BaPbMgO2Br2 (Cm) by DFT (LDA) (remark: doubtful: it includes the strain energy of another functional's geometry) → formation energy -2.2 eV/atom
ZnSeF (C2), under biaxial strain of +1.6% in the (001) plane by hybrid DFT (HSE06) (remark: without LO-TO splitting) → highest optical phonon frequency at Γ 498 cm⁻¹
KAsF6 (R-3), uniaxial strain ∥ [0001]: +1.5% by DFT (r2SCAN) → static dielectric constant 5
full-Heusler MnCo2Al by AM05 → DOS within ~0.2 eV of EF 0.546 states/eV per atom, ⟨vF⟩ 1.567 10⁵ m/s, spin polarisation of the electronic states near the Fermi level 80.84 %, maximum atom-resolved spin moment 2.599 μ_B
Cu2HgGeS3Te (Cm) by DFT (r2SCAN) → cell volume per atom 22 Å³/atom
Mg2Au2Al (C2/m) by WC → DOS within ~0.4 eV of EF 0.287 states/eV per atom
GaBNP (P3m1) by r²SCAN-L → cell volume per atom 12 Å³/atom
Sc2S2Se (Immm), uniaxial strain ∥ [001]: +1% by DFT (r2SCAN) → longest Sc bond length in the first coordination shell 2.707 angstrom, mean transverse strain ε_trans -0.174 %
2H-WSe2 (P63/mmc) by optB88-vdW (remark: without LO-TO splitting) → highest optical phonon frequency at Γ 296 cm⁻¹ [experiment: highest zone-centre phonon = 310 cm⁻¹ (resonant Raman scattering)]
ScInY2N4 (C2/m) by PET-OMat-S (machine-learned potential) (remark: without LO-TO splitting) → highest optical phonon frequency at Γ 561 cm⁻¹
M'-type YTaO4, under biaxial strain of +2% in the (100) plane by DFT (r2SCAN) (remark: without LO-TO splitting) → highest optical phonon frequency at Γ 810 cm⁻¹ [experiment: unstrained YTaO4 (M' (modified monoclinic), P2/c): highest zone-centre phonon = 818 cm⁻¹ (powder, Raman-active modes only, Raman spectroscopy)]
HfGe2 (Cmcm), under biaxial strain of -0.75% in the (001) plane by PET-MAD-S 1.6 (machine-learned potential) → lowest zone-centre optic mode frequency (negative when imaginary) 76.91 cm⁻¹
CdScAsS (R3m) by PET-MAD-S 1.6 (machine-learned potential) → Hill-averaged shear modulus GH 12.75 GPa, E_VRH 35.58 GPa, C11 73.71 GPa, C12 47.57 GPa, C13 44.83 GPa, C33 91.44 GPa
Ba3Ga3Ge2SbO14 (P321) by TPSS → calculated bandgap energy 3.4 eV
Cs2Na2OIBr (I4mm) by r²SCAN+D3(BJ)-ATM → lowest zone-centre optic mode frequency (negative when imaginary) 32.76 cm⁻¹, average ε∞ 3.082, polarization-averaged long-wavelength refractive index 1.756, birefringence (ne − no) 0.096
Sc2InAlGa2N6 (Pm) by r²SCAN+D3(BJ)-ATM → formation energy -1.0 eV/atom
YScCO (P6_3mc) by MACE-MPA-0+D3(BJ) (machine-learned potential) → lowest zone-centre optic mode frequency (negative when imaginary) 61.38 cm⁻¹
CdGdPtGe2 (I-4m2) by SevenNet-l3i5 (machine-learned potential) → cell volume per atom 20 Å³/atom
Al2NP (P3m1) by DFT (r2SCAN) → crystallographic density Dx 2.737 g cm⁻³, ⟨dNN⟩ 2.040 angstrom, unit-cell parameter a 3.485 angstrom, c-axis lattice parameter 11.42 angstrom, avg. 1NN shell distance (Al site) 2.124 angstrom
BaPb2S3 (P-3m1) by DFT-PBEsol (remark: without LO-TO splitting) → highest optical phonon frequency at Γ 239 cm⁻¹
Ba3S2Te (P-3m1) by AM05 → hole eff. mass (directional harmonic avg.) 0.603 m0, Hill-averaged shear modulus GH 21.90 GPa, E_VRH 55.14 GPa, C11 64.90 GPa, C12 21.63 GPa
Hg3Mg3Se5Te (P3m1) by DFT (r2SCAN) → hole eff. mass (directional harmonic avg.) 0.171 m0
Ti3S4Se2 (P3m1), lattice parameters set to Ge3S4Se2 values by MGGAC (remark: doubtful: so small a gap may close between the k-points) → calculated bandgap energy 0.0 eV
MnGa (P2_13) by HISS → magnetic moment 2.1 μ_B/atom